DFT results

DFT-r2SCAN run on KAuS2 (Pbam), without spin polarization finished: volume = 25.3 Å³ per atom
r2SCAN+rVV10 run on YbBrF (P4/nmm) finished: volume = 19.2 Å³ per atom
DFT-PBE run on KLiS (P4/nmm) finished: volume = 21.9 Å³ per atom
r2SCAN+U run on BaLaBiNiO6 (I-4) finished: volume = 13.8 Å³ per atom
optB86b-vdW run on NaSnP (P6_3mc) finished: volume = 25.4 Å³ per atom
DFT-r2SCAN run on BeB3 (Ima2) finished: volume = 8.3 Å³ per atom
DFT-r2SCAN run on Zr4FeAl2 (Cmmm) finished: volume = 19.2 Å³ per atom
DFT-r2SCAN run on LiLuW2O8 (Cmm2), no spin finished: volume = 11.8 Å³ per atom
DFT-PBE run on Pt5Ga3 (Cmmm) finished: volume = 15.3 Å³ per atom [experiment: volume = 14.74 Å³/atom (diffraction)]
DFT-r2SCAN run on IrInSn (Fddd) finished: volume = 20.1 Å³ per atom
rev-vdW-DF2 run on ordered HfSe0.5S1.5 (P-3m1) finished: volume = 22.9 Å³ per atom
DFT-r2SCAN run on Mg2CdBi2 (R3m) finished: volume = 32.2 Å³ per atom
DFT-r2SCAN run on CrVO3 (R3c) finished: volume = 9.8 Å³ per atom
r2SCAN+rVV10 run on Ni5V2O8F4 (P-1) finished: volume = 10.7 Å³ per atom
DFT-r2SCAN run on Pr2O2Se (P-3m1) finished: volume = 20.1 Å³ per atom [experiment: volume = 19.66 Å³/atom (diffraction)]
r2SCAN+rVV10 run on FeCoSi (P3m1) finished: volume = 10.6 Å³ per atom